DFT results

With r²SCAN, we obtain for Cu2Ir3CoBa2 [Pm] a volume per atom of 22 Å³ per atom.

With LDA, we obtain for ZnO [F-43m] (remark: doubtful) a static dielectric constant of 10. Experimentally, ZnO (wurtzite, P63mc) has a static permittivity of 9.

With r²SCAN+D3(BJ), we obtain for Au2SnSb [Pm] (remark: doubtful: it includes the strain energy of another functional's geometry) a formation energy of -0.1 eV atom⁻¹.

Calculations on AgAu5 [Cmmm] (ε_[010] = +0.5%, uniaxial) with EAM (force field) yield a lowest ω_opt(Γ) (< 0 if imaginary) of 70.36 cm^-1.

With r²SCAN+rVV10, we obtain for ordered PbS0.8Se0.2 [I4/mmm] an effective mass of electrons of 0.16 m_e.

With r²SCAN+D3(BJ), we obtain for SnRaF6 [R-3] (external pressure of 6 GPa) a volume per atom of 14 Å³ per atom.

With vdW-DF-cx, we obtain for t-lanthanum vanadate a volume per atom of 15 Å³ per atom. When LaVO4 (P21/c) is measured, the volume is 13.90 Å³/atom (293 K, diffraction).

With r²SCAN, we obtain for Zn2SrCs2SeS3 [Cm] a mean nearest-neighbour distance of Se of 2.531 Å and a mean nearest-neighbour distance of S of 2.323 Å.

With PBEsol, we obtain for SnPbSc2O6 [R3] ((0001) biaxial strain, ε = +3%) a strain energy Es of 20.76 meV per atom and a mean in-plane stress σ∥ (positive = tensile) of 8.424 GPa.

Calculations on Al5MoTi2 [Pmmm] with HSE06 yield a computed electronic band gap of 0.0 eV.

With r²SCAN, we obtain for Ag2SiSeTe2 [Cmc21] a lowest ω_opt(Γ) (< 0 if imaginary) of 21.62 cm^-1, an average lattice thermal conductivity at room temperature of 0.462 W m⁻¹ K⁻¹ and an isotropic average of the lattice thermal conductivity tensor at room temperature in the absence of isotopic disorder of 0.467 W m⁻¹ K⁻¹.

Calculations on AsP7S12 [P1] with HISS+SOC yield a computed electronic band gap of 3.4 eV.